{"compound": "PbSnTe3", "space_group": "R3m", "system": "(11-20) surface, 4.3 Å film", "method": "PBE", "E_vac − E_CBM [eV]": 4.71}
{"compound": "rock-salt MgSe", "space_group": "Fm-3m", "system": "(001) surface, 13.6 Å film", "method": "rSCAN", "E_vac − E_CBM [eV]": 3.19}
{"compound": "HfSnO4 (hafnium tin oxide)", "space_group": "Cmmm", "system": "(100)-oriented surface, 13.6 Å film", "method": "r2SCAN", "E_vac − E_CBM [eV]": 5.73}
{"compound": "zincblende ZnSe", "system": "(110)-oriented surface, 15.9 Å film", "method": "PBE", "E_vac − E_CBM [eV]": 4.22, "experiment": "electron affinity = 4.12 eV ((110) face, photoemission ionisation energy minus band gap)"}
{"compound": "GeSi5", "space_group": "I-4m2", "system": "(100)-oriented surface, 7.8 Å film, hydrogen-capped", "method": "BLYP", "E_vac − E_CBM [eV]": 3.08}
{"compound": "SnGeSe2", "system": "2D slab", "method": "PBE+rVV10L", "remark": "doubtful", "E_vac − E_CBM [eV]": 3.76}
{"compound": "Li2GeO3", "space_group": "Cmc2_1", "system": "(110)-oriented surface, 14.3 Å film", "method": "PBE", "E_vac − E_CBM [eV]": 2.49}
{"compound": "HfSiO4", "space_group": "P-421m", "system": "(100) surface, 4.5 Å film", "method": "r2SCAN", "E_vac − E_CBM [eV]": 2.89}
{"compound": "Sc4O3Se2S", "space_group": "C2", "system": "(100)-oriented surface, 17.5 Å film", "method": "LDA", "remark": "doubtful: the cells may differ in a second way, such as a distortion that only some of them made, so their differences needn't come from the stated change", "E_vac − E_CBM [eV]": 3.53}
{"compound": "InGaSe2", "space_group": "R3m", "system": "sheet, 1 layer", "method": "PBE+D3(BJ)", "remark": "doubtful", "E_vac − E_CBM [eV]": 4.45}
{"compound": "Li4AgCuSb2 (lithium silver copper antimonide)", "space_group": "R3m", "system": "(11-20)-oriented surface, 11.5 Å film", "method": "vdW-DF-C09", "E_vac − E_CBM [eV]": 3.34}
{"compound": "marcasite-type OsP2", "space_group": "Pnnm", "system": "(010) surface, 5.9 Å film", "method": "r2SCAN", "E_vac − E_CBM [eV]": 4.89}
{"compound": "zincblende AlAs", "system": "(110)-oriented surface, 8.1 Å film", "method": "r²SCAN+rVV10", "E_vac − E_CBM [eV]": 4.22, "experiment": "AlAs (F-43m): electron affinity = 3.5 eV (approximate value)"}
{"compound": "A-type Y2O3", "space_group": "P-3m1", "system": "(0001) surface, 5.9 Å film", "method": "WC", "E_vac − E_CBM [eV]": 2.46, "experiment": "Y2O3 (Ia-3): electron affinity = 1.84 eV"}
{"compound": "AgPS3", "space_group": "C2/m", "system": "(010) surface, 13.5 Å film", "method": "HSE06@PBE", "E_vac − E_CBM [eV]": 3.58}
{"compound": "zincblende GaAs", "space_group": "F-43m", "system": "(110)-oriented surface, 12.1 Å film", "method": "PBE+D3(BJ)", "E_vac − E_CBM [eV]": 4.00, "experiment": "electron affinity = 4.07 eV (single crystal, (110) face, photoelectric threshold minus gap)"}
{"compound": "Bi2O2Se", "space_group": "I4/mmm", "system": "(101)-oriented surface, 3.7 Å film", "method": "LAK", "E_vac − E_CBM [eV]": 3.26}
{"compound": "Ba2AgSb (barium silver antimonide)", "space_group": "Fm-3m", "system": "(110)-oriented surface, 8.7 Å film", "method": "PBEsol", "E_vac − E_CBM [eV]": 2.80}
{"compound": "Al3P2As", "space_group": "I-4m2", "system": "(100)-oriented surface, 7.9 Å film", "method": "PBEsol", "E_vac − E_CBM [eV]": 4.38}
{"compound": "RbKBrI", "space_group": "P4/mmm", "system": "(110) surface, 10.6 Å film", "method": "PBE", "E_vac − E_CBM [eV]": 1.74}
{"compound": "In2SeS", "space_group": "R3m", "system": "2D slab, 2 layers", "method": "HSE06@PBE", "remark": "doubtful", "E_vac − E_CBM [eV]": 4.66}
{"compound": "NaAgO (sodium silver oxide)", "space_group": "F-43m", "system": "(110)-oriented surface, 5.9 Å film", "method": "RPBE", "E_vac − E_CBM [eV]": 3.15}
{"compound": "WSSe", "space_group": "P-3m1", "system": "2D slab, 2 layers", "method": "LDA", "E_vac − E_CBM [eV]": 3.68}
{"compound": "γ-P3N5", "space_group": "Imm2", "system": "(100) surface, 3.9 Å film", "method": "LAK", "E_vac − E_CBM [eV]": 4.96}